| Compound | Space group | Case | Functional | Remark | Volume [Å³ per atom] | experimental value |
|---|---|---|---|---|---|---|
| Ti2CN | R-3m | - | MACE-MPA-0 (machine-learned potential) | - | 9.9 | - |
| H2NiO2 | P3m1 | - | r2SCAN+rVV10 | not the ground state | 7.9 | H2NiO2 (P-3m1): volume 7.80 Å³/atom (293 K, diffraction) |
| CaGe2 | P6/mmm | - | r²SCAN | - | 23.3 | - |
| TiO2 | P42/nmc | at a pressure of 10 GPa | PET-MAD-S 1.6 (machine-learned potential) | - | 9.3 | TiO2 (P42/mnm) at ambient pressure: volume 10.41 Å³/atom (diffraction) |
| YBiIn2O6 | P-3m1 | - | PBEsol | - | 14.6 | - |
| Cu3Au-type VPt3 | - | - | MACE-MPA-0 (machine-learned potential) | - | 15.1 | volume 14.49 Å³/atom (diffraction) |
| RuB2 | Pmmn | (001) biaxial strain, ε = +1.6% | r2SCAN+rVV10 | - | 9.2 | unstrained RuB2 (Pmmn): volume 8.97 Å³/atom (diffraction) |
| MgZn2O3 | Cm | Cm order with 50% unlike pairs | PBEsol | - | 11.9 | - |
| Mn2Ni2N | Cmmm | at a pressure of 3 GPa | PBE | - | 10.5 | - |
| Pb2MoO5 | C2/m | +1% uniaxial strain along [010] | LDA | - | 15.7 | unstrained Pb2MoO5 (C2/m): volume 17.19 Å³/atom (293 K, diffraction) |
| Cs2SeBr6 | Fm-3m | -1.2% [111] uniaxial strain | PBE+D3 | - | 36.5 | - |
| Fe6GaBi | P-6m2 | - | LDA | - | 12.4 | - |
| SnSiO4 | Ima2 | - | rigid-ion Morse (force field) | - | 25.1 | - |
| AgInTe2 | R3m | - | PET-MAD-S 1.6 (machine-learned potential) | - | 34.1 | AgInTe2 (I-42d): volume 33.02 Å³/atom (diffraction) |
| CsTlPtCl3Br3 | R3m | - | PET-MAD-S 1.6 (machine-learned potential) | - | 30.7 | - |
| TlTi5S8 | C2/m | +1.2% biaxial strain in the (001) plane | PBEsol | - | 18.1 | - |